Within PBE, WTiN (Cmmm, orthorhombic) is found to have an atomic volume of 12.4 Å³ per atom.

Within GFN1-xTB (tight binding), In2PAs (P-4m2, tetragonal) (uniaxial [001] strain of +2.25%, laterally clamped) is found to have an energy relative to the unstrained structure of 3.255 meV per atom and a tension-positive uniaxial stress of 1.687 GPa.

Within PET-OMat-S (machine-learned potential), InGa4P5 (R3m) is found to have a compression modulus of 71 GPa.

Nb2Ta2HfN5 (Amm2, orthorhombic) was studied in PBEsol, where its crystal density equals 12.35 g/cm^3, its average nearest-neighbor distance equals 2.173 Å, its unit-cell edge length a equals 4.388 Å, its lattice parameter b equals 4.389 Å and its cell length c equals 22.23 Å.

Within PBE, WHfSe5 (I4mm, tetragonal) (3 GPa) is found to have a volume change of -8.186 %.

Mo2SSe3 (P-3m1, trigonal) (+1.5% biaxial strain in (0001), no Poisson relaxation) was studied in PBE+D3(BJ), where its m_e* equals 0.66 m0.

Within PBE, ScTlS2 (P63/mmc) (-1.2% biaxial strain in the (10-10) plane) is found to have a static dielectric constant κ of 27.8.

GaIn5Te2Se4 (P3m1, trigonal) (+3.6% biaxial strain in (0001), no Poisson relaxation) was studied in PBE+D3(BJ), where its calculated band gap E_g equals 0.15 eV.

ScSi2TaO8 (I-4m2, tetragonal) (uniaxially strained by -2% along [001]) was studied in MACE-MPA-0+D3(BJ) (machine-learned potential), where its energy relative to the unstrained structure equals 5.300 meV per atom and its tension-positive uniaxial stress equals -8.082 GPa.

AlPTe4 (I222, orthorhombic) was studied in LDA (remark: doubtful), where its average DOS within approximately ±0.2 eV of the Fermi level equals 0.305 states/eV per atom.

elpasolite (AlNaK2F6) (+1.5% biaxial strain in (111), no Poisson relaxation) was studied in PBE (remark: doubtful), where its directional harmonic mean hole mass ⟨1/m_h*⟩⁻¹ equals 4.203 m0.

Within HSE06@PBE, AlGa7As8 (Cm, monoclinic) ((100) in-plane biaxial strain of +1%) is found to have a calculated minimum vertical band gap of 0.745 eV.

Within rev-vdW-DF2, Cu3Fe3SSe5 (P3m1) is found to have a ΔH_f of -0.09 eV atom⁻¹.

ZrAl2O5 (Cmcm, orthorhombic) (sheared by +3.38% between the [100] and [001] axes) was studied in r2SCAN, where its directional harmonic mean hole mass ⟨1/m_h*⟩⁻¹ equals 1.167 m0, its energy relative to the unstrained structure equals 4.356 meV per atom and its tangential stress equals 3.686 GPa.

Within GFN1-xTB (tight binding), NbMo3S8 (P-6m2) (remark: doubtful: it relaxed to a cell whose proportions differ from the given one's by over 8%) is found to have an atomic volume of 17.4 Å³ per atom.

NiCoIrSi6 (P3m1, trigonal) was studied in MACE-MPA-0 (machine-learned potential), where its C44 equals 46.98 GPa.

Sb2STe2 (R3m, rhombohedral) ((0001) in-plane biaxial strain of +1%) was studied in LDA (VWN), where its calculated minimum vertical band gap equals 0.376 eV.

Within PET-OMat-S (machine-learned potential), Ru8HfSc3 (R3m, rhombohedral) is found to have a C44 of 42.95 GPa, a polycrystalline Poisson's ratio ν (Hill average) of 0.385, a longitudinal sound velocity v_l (polycrystalline) of 5.296 km/s, a polycrystalline shear wave velocity of 2.292 km/s and a Debye temperature Θ_D from the average sound velocity of 303.5 K.

Within HSE06@PBE, NbTaAg2O6 (R3, rhombohedral) ((0001) in-plane biaxial strain of +1%) is found to have a calculated minimum vertical band gap of 3.850 eV.

Mo2WN3 (C2/m, monoclinic) ((001) in-plane biaxial strain of +3%) was studied in PBEsol, where its average DOS within approximately ±0.4 eV of the Fermi level equals 0.466 states/eV per atom, its energy relative to the unstrained structure equals 36.32 meV per atom and its average in-plane stress (tensile positive) equals 18.70 GPa.

Within PBEsol, Zn2MgO3 (P3m1, trigonal) ((10-10) in-plane biaxial strain of +0.75%) is found to have a cell length c of 15.63 Å, a crystal density of 4.705 g/cm^3, an average nearest-neighbor distance of 1.977 Å, a shortest Zn–neighbor distance in the first coordination shell of 1.979 Å, a maximum first-shell bond length around zinc of 1.992 Å and a strain along the (10-10) plane normal of -0.810 %.

Within MACE-MPA-0 (machine-learned potential), NaBiO2 (C2/c) (-1.5% uniaxial strain along [001]) is found to have an atomic volume of 15.9 Å³ per atom. As measured, unstrained NaBiO2 (C2/c) has a volume of 15.60 Å³/atom (diffraction).

t-ZrO2 (uniaxially strained by +2.4% along [110]) was studied in PBEsol, where its energy relative to the unstrained structure equals 7.981 meV per atom and its tension-positive uniaxial stress equals 9.907 GPa.

layered perovskite TiSr2O4 (+1.5% biaxial strain in (100), no Poisson relaxation) was studied in r2SCAN (remark: doubtful), where its lowest Γ-point phonon frequency excluding acoustic modes (imaginary reported as negative) equals 55.86 cm^-1.